Calculations on RbCrF<sub>5</sub> [P1] with r²SCAN yield a magnetic moment of 0.0 Bohr magnetons per atom. Calculations on NaSr<sub>4</sub>Fe<sub>10</sub>As<sub>10</sub> [I4/m] with PBE yield a largest local magnetic moment (spin contribution) of 0.900 Bohr magnetons. With PBE+D3, we obtain for ordered Ba<sub>0.5</sub>Sr<sub>0.5</sub>Cd<sub>2</sub>Si<sub>2</sub> [Cm] (+3% biaxial strain in the (001) plane) a mean density of states in a window of roughly ±0.2 eV centred on E<sub>F</sub> of 0.307 states/eV per atom. With PBEsol, we obtain for Sc<sub>2</sub>Hf<sub>3</sub>C<sub>4</sub>B [R3m] a mean density of states in a window of roughly ±0.2 eV centred on E<sub>F</sub> of 0.425 states/eV per atom. With GW (G₀W₀@PBE), we obtain for ordered Hf<sub>0.5</sub>Ti<sub>0.5</sub>O<sub>2</sub> [P-4m2] a calculated E<sub>g</sub> of 3.9 eV. When Hf0.5Ti0.5O2 (orthorhombic, Pbcn) is measured, the optical gap is 3.42 eV (nanostructure, nanocrystalline sputtered film, allowed indirect transition, optical transmission). Calculations on hexagonal Na<sub>3</sub>Sb (+2.4% biaxial strain in the (11-20) plane) with PBEsol yield a lattice parameter a of 5.385 Å, a cell parameter along the c axis of 9.656 Å, a D<sub>calc</sub> of 2.660 g/cm³, an average distance from each atom to its closest neighbor of 3.140 Å, a d<sub>min</sub>(Na–first shell) of 3.069 Å and a maximum distance from Na to its first-shell neighbors of 3.580 Å. In the lab, unstrained Na3Sb (Na3As type, P63/mmc) shows a = 5.366 Å. In the lab, unstrained Na3Sb (hexagonal, P63/mmc) shows a density of 2.67 g/cm³ (calculated from crystal structure). Calculations on TlAlPAs [R3m] with LDA yield a lowest q = 0 optical phonon frequency ν<sub>opt</sub> (minus sign if imaginary) of 50.92 cm^-1. With PET-OMat-S (machine-learned potential), we obtain for NiRu [P4/mmm] (remark: without LO-TO splitting) a highest optical phonon frequency at Γ of 231 cm^-1. With PBE, we obtain for ordered AgIn<sub>0.5</sub>Ga<sub>0.5</sub>Te<sub>2</sub> [I-4] (remark: doubtful: the gap is so narrow that the bands may be crossed or inverted) a calculated minimum direct band gap of 0.129 eV. In experiments on AgIn0.5Ga0.5Te2 (alloy, I-42d), the band gap is 1.12 eV (film, 295 K, optical absorption edge). Calculations on GaAlNP [Cm] with PBEsol yield a volume per atom of 15 A^3/atom. With r²SCAN, we obtain for WMo<sub>2</sub>C<sub>3</sub> [P-6m2] (at 6 GPa) a calculated E<sub>g</sub> of 0.0 eV. With GFN1-xTB (tight binding), we obtain for NbWS<sub>3</sub>Se [C2/m] (-1.5% biaxial strain in the (100) plane) a mean in-plane normal stress in the tension-positive convention of -2.652 GPa. Calculations on B2 MgAu [Pm-3m] with PBE yield a mean density of states in a window of roughly ±0.2 eV centred on E<sub>F</sub> of 0.273 states/eV per atom, an average v<sub>F</sub> of 13.04 10⁵ m/s, a G<sub>H</sub> of 35.33 GPa, a Young's modulus E in the Hill approximation of 92.74 GPa, a C11 of 107.8 GPa and a C12 of 69.78 GPa. Calculations on ZrNbN2 [P-6m2] with LDA yield a mean density of states in a window of roughly ±0.2 eV centred on E<sub>F</sub> of 0.389 states/eV per atom and an average v<sub>F</sub> of 4.192 10⁵ m/s. With PBE, we obtain for ordered Ge<sub>0.5</sub>Si<sub>0.5</sub>O<sub>2</sub> [C2] (+1.5% uniaxial strain along [100], other dimensions held) an average distance from each atom to its closest neighbor of 1.678 Å, a d<sub>min</sub>(Si–first shell) of 1.646 Å and a maximum distance from Si to its first-shell neighbors of 1.649 Å. Calculations on LaScBr<sub>4</sub>Cl<sub>2</sub> [Pm] (+1.5% uniaxial strain along [001], other dimensions held) with PBEsol (remark: doubtful: it relaxed to a cell whose proportions differ from the given one's by over 8%) yield a directionally averaged hole effective mass (harmonic mean) of 1.741 m_0, an energy difference ΔE with respect to the unstrained lattice of 0.212 meV atom⁻¹ and a uniaxial normal stress (compression negative) of 0.146 GPa. With PBE+D3(BJ), we obtain for TiSnNbS6 [Cm] a ΔE<sub>f</sub> of -1.0 eV atom⁻¹. With SevenNet-0 (machine-learned potential), we obtain for SrRu<sub>2</sub>As<sub>2</sub> [I4/mmm] (-2% uniaxial strain along [100]) an energy difference ΔE with respect to the unstrained lattice of 2.039 meV atom⁻¹ and a uniaxial normal stress (compression negative) of -1.575 GPa. Calculations on Ta<sub>7</sub>TiC<sub>8</sub> [Pmmm] with PET-OMat-S (machine-learned potential) yield a lowest q = 0 optical phonon frequency ν<sub>opt</sub> (minus sign if imaginary) of 78.14 cm^-1. With PBEsol, we obtain for ordered Zn<sub>2</sub>Ge<sub>0.5</sub>Si<sub>0.5</sub>O<sub>4</sub> [I-4] (-0.75% uniaxial strain along [001]) a calculated minimum direct band gap of 2.447 eV. Calculations on a free-standing 2D crystal of InTe with HSE06@PBE yield a calculated minimum direct band gap of 2.387 eV. With HSE06@PBE, we obtain for ordered Ga<sub>0.75</sub>Al<sub>0.25</sub>Sb<sub>0.5</sub>As<sub>0.5</sub> [Pmm2] a calculated minimum direct band gap of 0.852 eV. Calculations on Y2Sc3N5 [C2/m] (+1.5% biaxial strain in the (001) plane) with PBE (remark: doubtful: the gap is so narrow that the bands may be crossed or inverted) yield a calculated minimum direct band gap of 0.717 eV. Calculations on BiIn3O6 [R3] with LDA yield a m<sub>e</sub>* of 0.77 m_0.